First-principles data

| Formula | Space group | System | Theory | Remark | Theoretical VBM–CBM gap [eV] | experiment |
|---|---|---|---|---|---|---|
| cubic Cs$_{2}$TlInF$_{6}$ (cesium thallium indium fluoride) | #225 | - | LDA | - | 3.60 | - |
| ZnGa2Se4 | P-42m | - | PBEsol+D3(BJ) | - | 1.31 | ZnGa2Se4 (phase not stated): band gap 2.2 eV (298 K, approximate) |
| trigonal NbMoSeTe$_{3}$ | #156 | (0001) biaxial strain, ε$_{∥}$ = +3%, ε$_{⊥}$ = 0 | HSE06 | - | 0.00 | - |
| tetragonal HfTi$_{4}$NbN$_{6}$ (hafnium titanium niobium nitride) | #123 | - | PBEsol | - | 0.00 | - |
| orthorhombic LaGeN$_{2}$F | #63 | -1.6% axial strain in the [100] direction | DD-RSH-CAM | - | 3.36 | - |
| Cu4AlGaS6 | Cm | - | MS0 | - | 0.00 | - |
| α-cristobalite germanium oxide | - | +2.25% axial strain in the [100] direction | HSE06 | - | 5.52 | unstrained GeO2 (rutile, P42/mnm): band gap 4.68 eV |
| orthorhombic dicopper tin trisulfide (Cu$_{2}$SnS$_{3}$) | #44 | (001) biaxial strain, ε$_{∥}$ = +2%, ε$_{⊥}$ = 0 | HSE06 | doubtful | 0.52 | - |
| TiFe2In | Fm-3m | - | PBEsol | - | 0.00 | - |
| tetragonal Ti-Ir compound Ti$_{2}$Ir | #140 | - | HSE06 | - | 0.00 | - |
| rhombohedral Y-Ir-Ga compound Y$_{2}$Ir$_{3}$Ga | #166 | - | PBEsol+SOC | - | 0.00 | - |
| tetragonal KInCl$_{4}$ (potassium indium chloride) | #82 | - | GW (G0W0@HSE06) | - | 6.94 | - |
| Li3TaO4 | C2/m | - | B1WC | - | 4.04 | Li3TaO4 (alloy, Fm-3m): band gap 4.65 eV |
| orthorhombic SrPbO$_{2}$ (strontium lead oxide) | #26 | - | HSE06 | - | 2.14 | - |
| Ca4PbTe5 | I4/mmm | +1.8% shear strain between [100] and [001] | WC | - | 1.33 | - |
| Ga3Al2N4Sb | R3m | - | HSE06 | - | 0.00 | - |